{"compound": "CsMnO4", "space_group": "I41/amd", "method": "r²SCAN", "magnetic moment [μB per atom]": 0.00}
{"compound": "monoclinic O8 Os2 P1 Tl1", "space_group": "C2", "method": "r²SCAN", "crystallographic density Dx [g/cm^3]": 7.54, "cohesive energy [eV/atom]": 5.16}
{"compound": "cubic Be1 Os2 W1", "space_group": "Fm-3m", "method": "r²SCAN", "cell volume per atom [A^3/atom]": 13.5}
{"compound": "monoclinic Ag1 O3 V1", "space_group": "C2/c", "method": "HSE", "theoretical VBM–CBM gap [eV]": 1.90}
{"compound": "Ti4PbBi", "space_group": "I4mm", "method": "r²SCAN", "cell volume per atom [A^3/atom]": 20.5}
{"compound": "trigonal Ba1 Fe4 Mn1 O8", "space_group": "P-31m", "method": "r2SCAN+U, by a search for non-collinear orders", "M_tot (noncollinear) [μB per formula unit]": 0.00}
{"compound": "CoMn2WO6", "space_group": "R3", "method": "r2SCAN+U", "maximum on-site magnetic moment [μ_B]": 4.17, "magnetization [T]": 0.00, "energy of the lowest non-ferromagnetic order relative to the ferromagnetic state [meV per magnetic atom]": -27.5}
{"compound": "tetragonal Cr1 H4 Rb1", "space_group": "P4/mmm", "method": "r²SCAN", "maximum on-site magnetic moment [μ_B]": 2.19, "magnetization [T]": 0.00, "energy of the lowest non-ferromagnetic order relative to the ferromagnetic state [meV per magnetic atom]": -111}
{"compound": "TiRuO4", "space_group": "I41/a", "method": "r2SCAN+U", "E_form [eV/atom]": -2.25}
{"compound": "trigonal Cr1 Se2 Tl1", "space_group": "P-3m1", "method": "r²SCAN", "E_form [eV/atom]": -0.72}
{"compound": "Na2NiFeO4", "space_group": "P2/c", "method": "r²SCAN", "theoretical VBM–CBM gap [eV]": 0.32}
{"compound": "cubic Cl6 Cs2 Na1 V1", "space_group": "Fm-3m", "method": "r2SCAN+U+rVV10", "theoretical VBM–CBM gap [eV]": 1.51, "lab value": "band gap 2.64 eV (optical absorption)"}
{"compound": "monoclinic Cl5 O1 P1 S1", "space_group": "C2/m", "method": "r2SCAN+D4", "magnetic moment [μB per atom]": 0.00}
{"compound": "LuYNCl3", "space_group": "P21/m", "method": "HSE", "theoretical VBM–CBM gap [eV]": 4.11}
{"compound": "orthorhombic Br1 Fe3 O6 Sr2", "space_group": "Fmm2", "method": "r²SCAN", "E_form [eV/atom]": -2.18}
{"compound": "orthorhombic Ba2 Cu1 S4 Sc1", "space_group": "Fddd", "method": "GGA-PBE", "magnetic moment [μB per atom]": 0.00}
{"compound": "Pb2ThTe4", "space_group": "I-42d", "system": "no spin", "method": "r2SCAN+rVV10", "E_form [eV/atom]": -0.83}
{"compound": "orthorhombic K1 Ni4 Se4", "space_group": "Cmmm", "method": "r²SCAN", "E_form [eV/atom]": -0.49}
{"compound": "trigonal Mg1 Mn1 Te2", "space_group": "P-3m1", "system": "double counting: following, kelvin: 600", "method": "PBEsol+DMFT at 600 K, paramagnetic", "DMFT band gap in the paramagnetic phase [eV]": 1.4, "maximum persistent local magnetic moment along one axis in the paramagnetic state (DMFT) [μ_B]": 4.8, "largest instantaneous local magnetic moment along one axis from DMFT [μ_B]": 4.81}
{"compound": "Cu8B24S13", "space_group": "P1", "method": "r2SCANh", "theoretical minimum vertical gap between the valence and conduction bands [eV]": 1.93}
{"compound": "cubic Al1 Os2 Zr1", "space_group": "Fm-3m", "method": "GGA-PBE", "E_form [eV/atom]": -0.41}
{"compound": "monoclinic Cl7 O1 Sb1", "space_group": "Cm", "method": "r2SCAN+D4", "cell volume per atom [A^3/atom]": 27.6}
{"compound": "orthorhombic Co1 Cs1 F4", "space_group": "Cmcm", "method": "r2SCAN+U", "magnetic moment [μB per atom]": 0.00}
{"compound": "Zn2Fe3MoO8", "space_group": "Cm", "method": "HSE", "maximum on-site magnetic moment [μ_B]": 4.01, "magnetization [T]": 0.00}